Computed values

We ran rSCAN on MgScAu2 in P4/mmm and found that its calculated VBM–CBM gap is 0.0 eV.
When Li2BaGeSe2S2 in #42 is calculated with r²SCAN+SOC, the electron effective mass m* is 0.43 m₀.
When InAl2As2Sb in #8 is calculated with HSE06, the electron effective mass m* is 0.11 m₀.
When bcc Mo is calculated with PBEsol, the V/N is 15 Å^3/atom. Experimentally, it has a volume of 15.57 Å³/atom (diffraction).
We ran r²SCAN0 on Ba2Sr3CaO6 in #12 and found that its calculated VBM–CBM gap is 4.8 eV.
We ran r²SCAN+D3(BJ) on ordered Al2Hf0.5Zr0.5N2 in #10 and found that its mean separation ⟨d⟩ between zirconium and its 6 closest neighbors is 2.366 Å and its mean separation ⟨d⟩ between hafnium and its 6 closest neighbors is 2.349 Å.
We ran BLYP on ordered Sc0.5Al0.5N in #59 (uniaxial strain ∥ [100]: -1.5%) and found that its V/N is 10 Å^3/atom.
We ran PBEsol on ordered Ta0.25Nb0.75Ru in #44 and found that its electronic density of states near the Fermi level (within about 0.4 eV) is 0.931 states/eV per atom, its Hill shear modulus is 52.72 GPa, its modulus of elasticity (Hill average) is 148.1 GPa, its largest normal-mode wavenumber at the simulation cell's Brillouin-zone center is 240.2 cm^-1, its excess enthalpy over a mechanical mixture of Cmmm TaRu and Cmmm NbRu is 0.071 meV/atom and its Poisson's ratio from the Hill-averaged bulk and shear moduli is 0.405.
When Ti2Ru6B in Fm-3m is calculated with SevenNet-0 (machine-learned potential) (remark: without LO-TO splitting), the maximum zone-center phonon frequency (no LO-TO splitting) is 525 cm^-1.
We ran PET-OMat-S (machine-learned potential) on KNa2CdH5 in #71 and found that its Hill shear modulus is 14.57 GPa, its modulus of elasticity (Hill average) is 36.80 GPa, its Poisson's ratio from the Hill-averaged bulk and shear moduli is 0.263, its longitudinal sound speed in the polycrystalline material is 4.263 km/s, its transverse wave speed cT in a polycrystalline solid is 2.419 km/s and its Debye temperature (elastic) is 324.6 K.
We ran PBEsol on In in #223 (remark: doubtful: the k-mesh, or the interpolation on it, may be too coarse) and found that its elastic tensor component C11 is 64.62 GPa, its elastic tensor component C12 is 37.06 GPa and its elastic tensor component C44 is -9.51 GPa.
When PbSe in #11 (P = 1.5 GPa) is calculated with PET-MAD-S 1.6 (machine-learned potential) (remark: without LO-TO splitting), the maximum zone-center phonon frequency (no LO-TO splitting) is 162 cm^-1.
When stannite Cu2HgGeTe4 is calculated with PBEsol, the lowest optical-branch frequency at the BZ center (negative for an imaginary mode) is 35.95 cm^-1.
When CaHg2Cd2S5 in #44 is calculated with PET-OMAD-S (machine-learned potential), the formation enthalpy is -0.7 eV atom⁻¹.
We ran vdW-DF3-opt2 on Nb2W3Al in #166 and found that its calculated VBM–CBM gap is 0.0 eV.
When ordered In0.25Al0.75N in #156 (uniaxial strain ∥ [0001]: +1%) is calculated with PET-MAD-S 1.6 (machine-learned potential), the average κL at room temperature is 95.58 W/(m K), the κL (⊥ c, 300 K) is 121.6 W/(m K), the lattice thermal conductivity in the c direction at room temperature is 43.53 W/(m K) and the average lattice thermal conductivity of the isotopically pure crystal at room temperature is 96.14 W/(m K).
When Nb5Cr in Cmmm is calculated with r²SCAN+rVV10, the V/N is 17 Å^3/atom.
We ran HSE06 on WNbRuCu in #10 and found that its formation enthalpy is 0.1 eV atom⁻¹.
We ran PBEsol on Sc4RhIn in P4/mmm (on the lattice of Hf4RhIn) and found that its electronic density of states near the Fermi level (within about 0.2 eV) is 0.941 states/eV per atom, its spin polarisation in the vicinity of the Fermi level is 15.38 % and its maximum local spin moment is 0.440 Bohr magnetons.
When ordered In0.5Ga0.5Se0.75Te0.25 in #160 is calculated with SCAN+rVV10, the formation enthalpy is -0.5 eV atom⁻¹.
We ran PBEsol on TaTi2Al4 in #139 and found that its V/N is 16 Å^3/atom.
We ran r2SCAN on InGaAl2P4 in Amm2 and found that its V/N is 22 Å^3/atom.
We ran PBEsol on wulfenite (PbMoO4) in #88 (P = 3 GPa) and found that its V/N is 14 Å^3/atom. As measured, PbMoO4 (I41/a) at ambient pressure has a volume of 14.90 Å³/atom (diffraction).
We ran r2SCAN on MoIr2Cu in #139 and found that its electronic density of states near the Fermi level (within about 0.2 eV) is 0.482 states/eV per atom, its average band velocity magnitude at EF is 5.523 10⁵ m/s, its Hill shear modulus is 126.8 GPa, its modulus of elasticity (Hill average) is 333.9 GPa, its elastic tensor component C11 is 400.8 GPa and its elastic tensor component C12 is 247.1 GPa.
When Ca5Cd in #123 is calculated with r2SCAN, the electronic density of states near the Fermi level (within about 0.4 eV) is 0.925 states/eV per atom and the largest normal-mode wavenumber at the simulation cell's Brillouin-zone center is 171.2 cm^-1.
We ran PBEsol on ordered Ti0.5Hf0.5C in #166 (using the TiVC2 cell parameters) and found that its room-temperature resistivity is 7 μΩ cm.
When ordered Cs1.5RbLi0.5Sb in #166 is calculated with SevenNet-0+D3(BJ) (machine-learned potential), the V/N is 44 Å^3/atom.
We ran r2SCAN on RbBa2TaO5 in #71 (remark: doubtful: two programs disagree under PBEsol) and found that its static εr is 36.
When Sn3S2I2 in #12 is calculated with rVV10 (remark: without LO-TO splitting), the maximum zone-center phonon frequency (no LO-TO splitting) is 218 cm^-1.
When Cu2CdGeSeTe3 in #8 is calculated with r2SCAN, the shortest bond length from Te to its first coordination sphere is 2.564 Å and the distance from tellurium to the furthest atom in its first coordination sphere is 2.849 Å.
When ordered BaSe0.75Te0.25 in #139 is calculated with PBEsol, the direction-averaged hole mass mh (harmonic mean) is 0.427 m₀, the Hill shear modulus is 21.27 GPa, the modulus of elasticity (Hill average) is 53.70 GPa, the elastic tensor component C11 is 88.04 GPa and the elastic tensor component C12 is 11.93 GPa.
When AgCu2Sn in Ama2 is calculated with SCAN, the electronic density of states near the Fermi level (within about 0.2 eV) is 0.255 states/eV per atom.